Calculated properties

compound; symmetry; case; theory; result; expt.
WTiSi2; Pmn21; -1.2% biaxial strain in the (010) plane; r²SCAN; "cell parameter a 3.934 Å; cell parameter along the b axis 6.096 Å; unit-cell parameter c 4.756 Å; crystal density 8.381 g/cm^3; average nearest-neighbour interatomic distance 2.483 Å; shortest bond length from W to its first coordination sphere 2.476 Å"; -
TaW3S7Te; P3m1, No. 156; -; r2SCAN+D3(BJ); "cell parameter a 3.249 Å; unit-cell parameter c 25.12 Å; crystal density 7.843 g/cm^3; average nearest-neighbour interatomic distance 2.449 Å; shortest bond length from S to its first coordination sphere 2.402 Å; longest S bond length in the first coordination shell 2.451 Å"; -
C8H18N4O6; P2_1/c, No. 14; external pressure of 0.5 GPa; r2SCAN+D3(BJ); "cell parameter a 7.635 Å; cell parameter along the b axis 6.319 Å; unit-cell parameter c 12.69 Å; crystal density 1.570 g/cm^3; average nearest-neighbour interatomic distance 1.126 Å; shortest bond length from H to its first coordination sphere 1.017 Å"; C8H18N4O6 (P21/c): a = 7.794, b = 6.448, c = 13.655 Å (200 K, X-ray diffraction, on the paper's own axes)
Sc2Zr3Co2; C2/m, No. 12; -; r²SCAN; "cell parameter a 11.10 Å; cell parameter along the b axis 3.319 Å; unit-cell parameter c 8.141 Å; crystal density 5.837 g/cm^3; average nearest-neighbour interatomic distance 2.587 Å; lattice parameter β (conventional cell) 114.1 °"; -
C13H11Br2N2Sb; Cm; +1.6% biaxial strain in the (001) plane; r²SCAN; "cell parameter a 8.141 Å; cell parameter along the b axis 16.85 Å; unit-cell parameter c 5.643 Å; crystal density 2.060 g/cm^3; average nearest-neighbour interatomic distance 1.290 Å; shortest bond length from Br to its first coordination sphere 2.698 Å"; C13H11Br2N2Sb (Cm): a = 7.781, b = 16.546, c = 5.573 Å (single crystal, 120 K, single-crystal X-ray diffraction, on the paper's own axes)
CdI3; C2, No. 5; -; GGA-PBEsol; "cell parameter a 12.81 Å; cell parameter along the b axis 6.689 Å; unit-cell parameter c 9.304 Å; crystal density 4.778 g/cm^3; average nearest-neighbour interatomic distance 2.807 Å; lattice parameter β (conventional cell) 120.7 °"; -
WGaCl6; F-43m, No. 216; -; r²SCAN; "cell parameter a 9.649 Å; crystal density 3.447 g/cm^3; average nearest-neighbour interatomic distance 2.460 Å"; -
Ga7N5P2; I-4m2, No. 119; -1% [001] uniaxial strain; r²SCAN; "cell parameter a 3.407 Å; unit-cell parameter c 32.71 Å; crystal density 5.423 g/cm^3; average nearest-neighbour interatomic distance 2.035 Å; shortest bond length from P to its first coordination sphere 2.259 Å; longest P bond length in the first coordination shell 2.259 Å"; -
Ti8SiGeC4S2; Imm2, No. 44; external pressure of 8 GPa; r²SCAN; "cell parameter a 3.088 Å; cell parameter along the b axis 23.79 Å; unit-cell parameter c 5.359 Å; crystal density 5.025 g/cm^3; average nearest-neighbour interatomic distance 2.225 Å; shortest bond length from Ti to its first coordination sphere 2.105 Å"; -
SrCu2GeS4; P3_221, No. 154; +1.5% [11-20] uniaxial strain; HSE; "cell parameter a 6.170 Å; unit-cell parameter c 15.24 Å; crystal density 4.083 g/cm^3; average nearest-neighbour interatomic distance 2.355 Å; shortest bond length from Sr to its first coordination sphere 3.114 Å; longest Sr bond length in the first coordination shell 3.920 Å"; unstrained SrCu2GeS4 (trigonal): density 4 g/cm³ (directly measured density)
silver selenide; Pn-3m, No. 224; -; GGA-PBEsol; "cell parameter a 5.590 Å; crystal density 5.604 g/cm^3; average nearest-neighbour interatomic distance 2.420 Å"; Ag2Se (P212121): density 8 g/cm³
TiSiGe; P2/c, No. 13; biaxially strained by -4.5% in the (010) plane; r²SCAN; "cell parameter a 4.656 Å; cell parameter along the b axis 8.784 Å; unit-cell parameter c 4.652 Å; crystal density 5.961 g/cm^3; average nearest-neighbour interatomic distance 2.536 Å; shortest bond length from Ti to its first coordination sphere 2.542 Å"; -